Simulation summary

- rhombohedral AlGa2In2P5 (space group R3m, no. 160): PBEsol lattice constant a 3.973 Å, lattice constant c 48.78 Å, density 4.116 g/cm³, mean distance to the nearest neighbour 2.391 Å
- Ge3SiO8 (space group R-3), -2.4% biaxial strain in the (0001) plane: PBEsol energy relative to the unstrained cell 19.94 meV/atom, mean in-plane stress, positive in tension -16.17 GPa
- rhombohedral Ga13Ge2 (space group R-3m, no. 166): r²SCAN+SOC (remark: doubtful) density of states within about 0.4 eV of the Fermi level 0.247 states/eV per atom
- monoclinic NbTa2CN2 (space group Pm, no. 6): MACE-MPA-0 (machine-learned potential) bulk modulus 271 GPa
- tetragonal Ni2KSe2 (space group I4/mmm, no. 139), +2% biaxial strain in the (001) plane: PET-MAD-S 1.6 (machine-learned potential) (remark: without LO-TO splitting) highest zone-center phonon 215 cm⁻¹
- CuGaO2 (space group Pna21): PET-OMAD-S (machine-learned potential) volume 11.7 Å³ per atom; vs observed: volume = 11.90 Å³/atom (293 K, diffraction)
- gamma-MoC (space group P-6m2): LDA density of states within about 0.2 eV of the Fermi level 0.208 states/eV per atom, mean Fermi velocity 5.755 10⁵ m/s, Drude plasma energy (mean over directions) 4.284 eV, Drude plasma energy (in the basal plane) 4.443 eV, Drude plasma energy (along c) 3.947 eV, resistivity times mean free path, ρλ (mean over directions) 16.12 10⁻¹⁶ Ω m²
- trigonal GaInAsCl (space group P3m1, no. 156): rev-vdW-DF2 density of states within about 0.2 eV of the Fermi level 0.261 states/eV per atom
- monoclinic Ga2In4P3As3 (space group Cm, no. 8), -1% uniaxial strain along [001]: PBEsol (remark: doubtful: the gap is so narrow that the bands may be inverted) electron effective mass 0.02 electron masses
- orthorhombic VZrO4 (space group Pmc2_1, no. 26), no spin: PBEsol volume 17.1 Å³ per atom
- Ba3Ir2CoO9 (space group P63/mmc): PBE+U volume 13.8 Å³ per atom
- cubic Cr2FeS4 (space group Fd-3m, no. 227): PBEsol density of states within about 0.4 eV of the Fermi level 0.520 states/eV per atom, spin polarisation near the Fermi level 77.94 %, largest spin moment on one atom 2.664 μB; vs observed: ordered moment = 3.69 μB (for Fe, 4 K, neutron powder diffraction)
- hexagonal Cu4Hf3Ge2 (space group P-62m, no. 189): PBE volume 15.8 Å³ per atom
- orthorhombic Sn6Ni2Co (space group Immm, no. 71): PET-OMat-S (machine-learned potential) volume 20.3 Å³ per atom
- WC-type HfS (space group P-6m2): r2SCAN volume 17.0 Å³ per atom
- rhombohedral Bi3Sn5 (space group R3m, no. 160): MACE-MPA-0 (machine-learned potential) (remark: without LO-TO splitting) highest zone-center phonon 96 cm⁻¹